DFT results

Calculations on C substituting for N in Zr2N (space group P42/mnm) (1 in 8) with DFT-LDA yield a density of states within about 0.4 eV of the Fermi energy of 0.554 states/eV per atom. With PBE+D3(BJ), we obtain for As2S3 (space group P-1) a cell parameter a of 5.820 Å, a length of lattice vector b of 8.501 Å, a lattice constant c of 9.935 Å, a crystallographic density Dx of 3.459 g/cm^3, a mean nearest-neighbour distance of 2.288 Å and a mean interlayer spacing ⟨d⟩ of 4.774 Å. Measurements on it find a = 5.758, b = 8.717, c = 10.268 Å (single crystal, single-crystal X-ray diffraction, on the paper's own axes). Measurements on As2S3 (phase not stated) find a density of 3.43 g/cm³ (300 K). Calculations on Sn4Se7S (space group P1) with GGA-PBEsol yield a reciprocal of the direction-averaged inverse hole effective mass of 0.344 m_e and a ΔH_mix relative to SnS2 (I-42d) and SnSe2 (I-42d) of 1.041 meV/atom. With PBE+D3(BJ), we obtain for Bi at the Se position (BiSe) in Mo1 Se1 Te1 (space group #164) (site fraction 1/8) an energy of substitution of 1.86 eV.